crystal, space group, system, method, remark, result, experiment
Nb2Mo, P-3m1, -, optB88-vdW, doubtful, ⟨vF⟩ 6.208 10⁵ m/s, -
B4NP3, "P-43m, #215", -, DFT-HSE06, -, calculated E_gap 1.39 eV, -
SeTeW, -, "isolated sheet, in-plane strain: +1%, biaxial", Stillinger-Weber (force field), -, frequency of the lowest Γ-point optical mode (negative values denote imaginary frequencies) 130.5 1/cm, -
AsGe2SbTe5, "P3m1, #156", -2.4% axial strain in the [1-100] direction, rev-vdW-DF2, -, a 4.142 Å; cell parameter along the c axis 17.05 Å; ρ_calc 6.333 g/cm3; nearest-neighbor distance averaged over all atoms 2.922 Å; smallest first-neighbour distance of antimony 2.996 Å; longest Sb–neighbour distance in the first coordination sphere 3.180 Å, -
Cu2CdHfO4, P4mm, -, PBE+U, -, N(E) within ~0.2 eV of EF 0.195 states/eV per atom, -
CaGa2Pb2Zr, "Amm2, #38", -, DFT-PBE, -, atomic volume 25.5 Å³/atom, -
HfO5W, "C2, #5", +3.6% (100) biaxial strain, DFT-r2SCAN, -, CBM effective mass 2.30 m₀, -
CoNiAl2, P4/mmm, at 3 GPa, PET-OMAD-S (machine-learned potential), without LO-TO splitting, maximum zone-center phonon frequency (no LO-TO splitting) 385 1/cm, -
SnGeSi4N8, Pm, "+3% biaxial strain in the (001) plane, other dimensions held", HSE06@PBE, -, calculated Eg^dir 3.788 eV, -
ScN (scandium(III) nitride), "P63mc, #186", at the lattice parameters of InN, PET-OMat-S (machine-learned potential), without LO-TO splitting, maximum zone-center phonon frequency (no LO-TO splitting) 507 1/cm, "ScN (Fm-3m): highest zone-centre phonon = 340.7 cm⁻¹ (film, spectroscopic ellipsometry)"
ordered Cd0.25Zn0.75S0.5Se0.5, "R3m, #160", -, r2SCAN+D3(BJ), -, formation energy -0.87 eV atom⁻¹, -
L12 Au3Ni, -, +3% axial strain along [110] at fixed cross-section, DFT-PBEsol, -, strain-induced change in total energy 8.774 meV/atom; σ_uniaxial (tensile > 0) 5.795 GPa, -
Mo3ReS6Se2, "P-6m2, #187", +1.5% axial strain along [1-100] at fixed cross-section, PBE+D3(BJ), -, N(E) within ~0.4 eV of EF 0.238 states/eV per atom; spin polarization near EF 18.63 %; largest local magnetic moment (spin contribution) 0.319 μB; strain-induced change in total energy 1.871 meV/atom; σ_uniaxial (tensile > 0) 2.252 GPa, -
MoO4Sn, "Cmmm, #65", applied [010]–[100] shear of +3.6%, DFT-PBEsol, -, N(E) within ~0.4 eV of EF 0.439 states/eV per atom; largest local magnetic moment (spin contribution) 1.373 μB, -
rock-salt hafnium(III) nitride, "Fm-3m, #225", "(001) biaxial strain, ε∥ = +3%, ε⊥ = 0", DFT (LDA), -, N(E) within ~0.2 eV of EF 0.307 states/eV per atom; ⟨vF⟩ 10.67 10⁵ m/s; strain-induced change in total energy 44.59 meV/atom; average in-plane stress (tensile positive) 19.65 GPa, -
Be2Se2Te3Zn3, "R3m, #160", -, DFT-PBE, -, ρ_calc 5.124 g/cm3; nearest-neighbor distance averaged over all atoms 2.430 Å; a 4.105 Å; cell parameter along the c axis 50.29 Å; Be-site bond length averaged over the 4 nearest neighbours 2.415 Å, -
InGaZnO4, R3m, "-3.6% uniaxial strain along [0001], other dimensions held", PET-OMAD-S+D3(BJ) (machine-learned potential), -, strain-induced change in total energy 12.79 meV/atom; σ_uniaxial (tensile > 0) -10.15 GPa, -
Ga2InN3, "Cm, #8", -1.5% (001) biaxial strain, DFT-PBEsol, -, calculated Eg^dir 0.706 eV, -
Cd2Li2NP, "R3m, #160", -, SevenNet-0 (machine-learned potential), -, formation energy -0.15 eV atom⁻¹, -
HfNbO6Sr2, "P4/mmm, #123", -, DFT-r2SCAN, -, formation energy -3.33 eV atom⁻¹, -
MnTe (manganese monotelluride), "Fm-3m, #225", FM, DFT-PBE, -, formation energy -0.04 eV atom⁻¹, "MnTe (P63/mmc): formation enthalpy = -26.6 kcal/mol (298 K, calorimetry)"
Ca4Mn3O12Zr, "Amm2, #38", -, DFT-r2SCAN, -, magnetization M 0.15 μB/atom, -
Bi2Te3 (dibismuth tritelluride), "R-3m, #166", -0.8% (0001) biaxial strain, GFN1-xTB (tight binding), -, frequency of the lowest Γ-point optical mode (negative values denote imaginary frequencies) 45.66 1/cm, -
AlGaS3, "Cm, #8", -, MACE-MPA-0 (machine-learned potential), -, atomic volume 19.6 Å³/atom, -